Ba$_{3}$Au$_{2}$ (R$\bar{3}$) by DFT (PBEsol) → lattice parameter along the a axis 9.948 angstrom, unit cell dimension c 18.85 angstrom
AlBP2 (P3m1) by r2SCAN meta-GGA → lattice parameter along the a axis 3.508 angstrom, unit cell dimension c 17.93 angstrom
InGa$_{2}$Al$_{2}$As$_{5}$ (Cm) by DFT (PBEsol) → lattice parameter along the a axis 7.059 angstrom, b-axis lattice constant 4.077 angstrom, unit cell dimension c 16.82 angstrom
ordered MoS$_{1.75}$Se$_{0.25}$ (Pm) by PBE+D3(BJ) → lattice parameter along the a axis 5.477 angstrom, b-axis lattice constant 3.163 angstrom, unit cell dimension c 12.17 angstrom
ordered Zn$_{0.25}$Cd$_{0.75}$Se (I$\bar{4}$2m) by PBE+D3(BJ) → lattice parameter along the a axis 6.397 angstrom, unit cell dimension c 9.165 angstrom, mass per unit volume 6.363 g cm⁻³, average nearest-neighbor distance 2.621 angstrom, mean layer spacing 4.582 angstrom
IrRh$_{4}$Al$_{5}$ (P4/m), mercury incorporated on the aluminum sublattice (next to 8 Rh), 1/15 substitution by DFT (PBEsol) → lattice parameter along the a axis 6.697 angstrom, unit cell dimension c 2.995 angstrom, average of the 8 shortest interatomic distances from the doping site 2.682 angstrom, change in average atomic volume 1.914 %
CdZnSSe (P3m1), I substituting for S, 1 in 9 by r2SCAN meta-GGA → lattice parameter along the a axis 4.113 angstrom, unit cell dimension c 6.811 angstrom, average of the 4 shortest interatomic distances from the doping site 2.948 angstrom, change in average atomic volume 4.030 %
Pt2Mo-type VNi2 (Immm) by DFT (PBEsol) → lattice parameter along the a axis 2.497 angstrom, b-axis lattice constant 3.518 angstrom, unit cell dimension c 7.506 angstrom, mass per unit volume 8.478 g cm⁻³, average nearest-neighbor distance 2.487 angstrom, shortest nearest-neighbor distance 2.484 angstrom; vs lab value: a = 2.559, b = 3.549, c = 7.641 Å (diffraction, on the paper's own axes)
Zr$_{2}$GeSiS$_{2}$ (P$\bar{4}$m2) by DFT (PBEsol) → lattice parameter along the a axis 3.562 angstrom, unit cell dimension c 7.996 angstrom
Y$_{2}$ScInN$_{4}$ (Cm), barium incorporated on the yttrium sublattice (site 2 of 2), 25% Ba doping by r2SCAN meta-GGA → lattice parameter along the a axis 11.30 angstrom, b-axis lattice constant 3.380 angstrom, unit cell dimension c 6.047 angstrom, average of the 6 shortest interatomic distances from the doping site 2.635 angstrom, change in average atomic volume 7.196 %
fluorite-type nickel disilicide, zinc incorporated on the nickel sublattice, 12.5% Zn doping by DFT (PBE) → lattice parameter along the a axis 5.507 angstrom, average of the 8 shortest interatomic distances from the doping site 2.476 angstrom, change in average atomic volume 3.573 %
ZrTiC2 (R-3m), Na substituting for Zr, 1 in 7 by DFT (PBE) → lattice parameter along the a axis 3.207 angstrom, unit cell dimension c 15.74 angstrom, average of the 6 shortest interatomic distances from the doping site 2.421 angstrom, change in average atomic volume 0.359 %
ZrTe2 (P-3m1), I substituting for Te, under +1% of biaxial strain in the (0001) plane, 5.56% I by PBE+D3(BJ) → lattice parameter along the a axis 3.904 angstrom, unit cell dimension c 6.563 angstrom, average of the 3 shortest interatomic distances from the doping site 2.971 angstrom, change in average atomic volume 0.686 %
rock-salt PbSe (Fm-3m), As substituting for Se, 1 in 16 by DFT (PBEsol) → lattice parameter along the a axis 6.082 angstrom, average of the 6 shortest interatomic distances from the doping site 2.980 angstrom, change in average atomic volume -0.757 %
CoNiAl$_{2}$ (P4/mmm), iron incorporated on the cobalt sublattice, 12.5% Fe doping by DFT (PBE) → lattice parameter along the a axis 4.048 angstrom, unit cell dimension c 2.907 angstrom, average of the 8 shortest interatomic distances from the doping site 2.486 angstrom, change in average atomic volume -0.009 %
ScNbInC (P6$_{3}$mc) by DFT (PBE) → lattice parameter along the a axis 3.249 angstrom, unit cell dimension c 14.86 angstrom
CuAl$_{4}$ (I4/mmm), iron incorporated on the copper sublattice, 1/5 substitution by DFT (PBE) → lattice parameter along the a axis 2.824 angstrom, unit cell dimension c 19.01 angstrom, average of the 12 shortest interatomic distances from the doping site 2.634 angstrom, change in average atomic volume -1.146 %
ordered Mg$_{0.5}$Zn$_{0.5}$Se (Cm), nitrogen incorporated on the selenium sublattice (site 3 of 4), 25% N doping by DFT (PBEsol) → lattice parameter along the a axis 15.09 angstrom, b-axis lattice constant 3.421 angstrom, unit cell dimension c 7.134 angstrom, average of the 4 shortest interatomic distances from the doping site 1.981 angstrom, change in average atomic volume -17.02 %
In$_{2}$AlBP$_{4}$ (Cm) by DFT (PBEsol) → lattice parameter along the a axis 14.12 angstrom, b-axis lattice constant 3.794 angstrom, unit cell dimension c 6.705 angstrom, mass per unit volume 4.033 g cm⁻³, average nearest-neighbor distance 2.219 angstrom, lattice angle β of the conventional cell 116.2 deg
Ni$_{3}$IrSi$_{4}$ (Pm) by DFT (PBEsol) → lattice parameter along the a axis 5.179 angstrom, b-axis lattice constant 3.360 angstrom, unit cell dimension c 5.738 angstrom
MnFe$_{3}$Pt$_{2}$Ni$_{2}$ (Pmmm), copper incorporated on the platinum sublattice, 1/8 substitution by DFT (PBEsol) → lattice parameter along the a axis 3.546 angstrom, b-axis lattice constant 3.701 angstrom, unit cell dimension c 7.433 angstrom, average of the 12 shortest interatomic distances from the doping site 2.546 angstrom, change in average atomic volume -1.349 %
L12 Fe$_{3}$Pt (Pm$\bar{3}$m) by DFT (PBE) → lattice parameter along the a axis 3.746 angstrom, mass per unit volume 11.46 g cm⁻³, average nearest-neighbor distance 2.649 angstrom, shortest nearest-neighbor distance 2.649 angstrom; vs lab value: a = 3.75 Å (L1_2)
TiPtSe$_{2}$Te$_{2}$ (Pm), bromine incorporated on the tellurium sublattice (next to 1 Pt and 2 Ti), 1/8 substitution by PBE+D3(BJ) → lattice parameter along the a axis 5.957 angstrom, b-axis lattice constant 3.716 angstrom, unit cell dimension c 6.184 angstrom, average of the 3 shortest interatomic distances from the doping site 2.798 angstrom, change in average atomic volume 0.412 %
ordered Ge$_{0.875}$Si$_{0.125}$ (Cmm2) by DFT (PBEsol) → lattice parameter along the a axis 7.963 angstrom, b-axis lattice constant 13.13 angstrom, unit cell dimension c 6.895 angstrom
Zn$_{2}$HgSeTe$_{2}$ (I$\bar{4}$m2) by DFT (PBEsol) → lattice parameter along the a axis 4.282 angstrom, unit cell dimension c 18.25 angstrom
Ba2FeNbO6 (P4/mmm) by r2SCAN meta-GGA (remark: not the ground state) → lattice parameter along the a axis 4.032 angstrom, unit cell dimension c 8.270 angstrom
germanium monophosphide, silicon incorporated on the germanium sublattice (site 3 of 3) in a sheet, 1/18 substitution by DFT (PBEsol) → lattice parameter along the a axis 3.610 angstrom, b-axis lattice constant 21.13 angstrom, vertical height h between the lowest and highest atoms 4.969 angstrom, average of the 4 shortest interatomic distances from the doping site 2.308 angstrom, change in the in-plane area per atom -0.322 %
ordered Hf$_{0.25}$Ti$_{0.75}$O$_{2}$ (C222), sulfur incorporated on the oxygen sublattice (site 1 of 3), 1/24 substitution by DFT (PBEsol) → lattice parameter along the a axis 5.451 angstrom, b-axis lattice constant 9.808 angstrom, unit cell dimension c 5.471 angstrom, average of the 3 shortest interatomic distances from the doping site 2.349 angstrom, change in average atomic volume 1.890 %
rock-salt indium mononitride, oxygen incorporated on the nitrogen sublattice, 6.25% O doping by DFT (PBE) → lattice parameter along the a axis 4.727 angstrom, average of the 6 shortest interatomic distances from the doping site 2.408 angstrom, change in average atomic volume 1.209 %
ordered AlAs$_{0.25}$Sb$_{0.75}$ (I$\bar{4}$2m) by r2SCAN meta-GGA → lattice parameter along the a axis 6.057 angstrom, unit cell dimension c 12.10 angstrom
TaIrSi (Pnma) by DFT (PBEsol) → lattice parameter along the a axis 6.366 angstrom, b-axis lattice constant 3.777 angstrom, unit cell dimension c 7.257 angstrom; vs lab value: a = 6.381, b = 3.787, c = 7.268 Å (diffraction, on the paper's own axes)
PbSnSSe (R3m), indium incorporated on the tin sublattice, 1/7 substitution by DFT (PBE) → lattice parameter along the a axis 4.273 angstrom, unit cell dimension c 20.93 angstrom, average of the 6 shortest interatomic distances from the doping site 3.007 angstrom, change in average atomic volume -1.472 %